HSE06 predicts that KRb3Li4Te4 [P-1] has a computed band gap of 3.12 eV. LDA gives PbS3 [P21/m] (at 1.5 GPa) a volume of 21.9 Å³ per atom. r²SCAN gives CaCl6Li2Pb [R3, #146] (+3% uniaxial strain along [0001]) a volume of 24.3 Å³ per atom. r2SCANh gives BaCaClP [R3m, #160] a computed band gap of 2.14 eV. HSE06 predicts that Cu2Se3Si [Cc, #9] (+0.75% biaxial strain in the (010) plane) has a computed band gap of 1.38 eV. PBEsol gives Co2Cu2Fe3 [C2/m, #12] (on the lattice of Ru3Cu2Co2) a mean distance to the nearest neighbour of 2.527 Å and a mean distance from the Fe site to its 12 nearest neighbours of 2.581 Å. r²SCAN predicts that Hf4Ag3PdCu4 [Amm2] has a volume of 16.5 Å³ per atom. r²SCAN predicts that CsS2Tm [R-3m, #166] (-1% biaxial strain in the (0001) plane) has a largest spin moment on one atom of 1.848 μB. r²SCAN predicts that CsSe2Ti [C2/c, #15] (remark: doubtful) has an electron effective mass of 1.82 electron masses. r²SCAN gives Nb2Pb4Sb4TaV [I4mm, #107] a density of states within about 0.4 eV of the Fermi level of 0.448 states/eV per atom, a spin polarisation near the Fermi level of 7.09 % and a largest spin moment on one atom of 2.228 μB. HSE06 predicts that MgPb2Sn2Se5 [R3m] has a computed band gap of 0.30 eV. AM05 predicts that Al5As5InSb [Cm, #8] has a hole mass (harmonic mean over directions) of 0.204 m_e. MS2 gives ordered Ba0.5Sr0.5Ca2PBi [I4mm, #107] a computed smallest direct gap of 1.156 eV. r²SCAN gives MgO4SnZn2 [P2/m, #10] a lattice constant a of 5.617 Å, a lattice constant b of 3.051 Å, a lattice constant c of 6.024 Å, a density of 6.015 g/cm³, a mean distance to the nearest neighbour of 2.110 Å and a β of the conventional cell of 115.4 °. r2SCAN+SOC predicts that Al2Au2Sr [P4/nmm, #129] has a formation energy of -0.73 eV per atom. HSE06 predicts that As2HfMn2 [I4/mmm, #139] (on the lattice of HfMn2P2) has a computed band gap of 0.00 eV. GAM predicts that CaSiSe3 [Pm-3m] has a Poisson's ratio (Hill average) of 0.305, a longitudinal speed of sound in a polycrystal of 4.379 km/s, a transverse speed of sound in a polycrystal of 2.319 km/s and an elastic Debye temperature of 267.2 K. r²SCAN predicts that Au3Cr [Pm-3m, #221] (-2% biaxial strain in the (001) plane) has a magnetic moment of 1.15 μB per atom. r2SCAN+rVV10 gives tin monophosphide [Cmc21, #36] (remark: doubtful: it includes the strain energy of another functional's geometry) a formation energy of 0.03 eV per atom. r²SCAN gives Ir3W2Zn [P4/mmm, #123] a volume of 14.6 Å³ per atom. OFR2 predicts that beta-tin elemental silicon [I41/amd, #141] has a volume of 15.3 Å³ per atom. In the lab, Si (Fd-3m) shows a volume of 20.02 Å³/atom (diffraction). PBEsol predicts that ilmenite-type zinc tin trioxide [R-3, #148] (+1.5% shear strain between [11-20] and [0001]) has a median energy of the optical transitions of 7.974 eV, an energy relative to the unstrained cell of 0.223 meV/atom and a shear stress of 0.448 GPa. SevenNet-l3i5 (machine-learned potential) gives C4CuIr [Cmmm, #65] a formation energy of 2.05 eV per atom. r²SCAN predicts that AlB2-type zirconium boride (-3% uniaxial strain along [1-100], other dimensions held) has a mean distance to the nearest neighbour of 2.018 Å, a shortest distance from B to its first shell of neighbours of 1.771 Å and a longest distance from B to its first shell of neighbours of 1.816 Å. HSE06 predicts that In2Ga5As5Sb2 [R3m] (at 4 GPa) has a computed smallest direct gap of 0.445 eV. PBEsol gives F6LiTiTl [P312, #149] (+3% biaxial strain in the (0001) plane) an energy relative to the unstrained cell of 3.606 meV/atom and a mean in-plane stress, positive in tension of 1.509 GPa. r²SCAN gives Co5Fe2 [R-3m, #166] a formation energy of 0.00 eV per atom. HSE06 gives AuH3Rb4 [Fmmm, #69] (on the lattice of Cs4AuH3) a computed band gap of 2.93 eV. rVV10 predicts that dithiobiurea [P21/c, #14] has a computed smallest direct gap of 1.639 eV. SevenNet-0 (machine-learned potential) gives Mo2NW [P63/mmc, #194] (remark: without LO-TO splitting) a highest zone-center phonon of 452 cm⁻¹. PET-OMat-S (machine-learned potential) predicts that Co8Ti [I4/mmm, #139] (-1.6% uniaxial strain along [001]) has a volume of 11.2 Å³ per atom. HSE06+BSE gives GeHfO3 [Pm-3m, #221] (at 3 GPa) a refractive index at 589 nm with excitons of 2.995.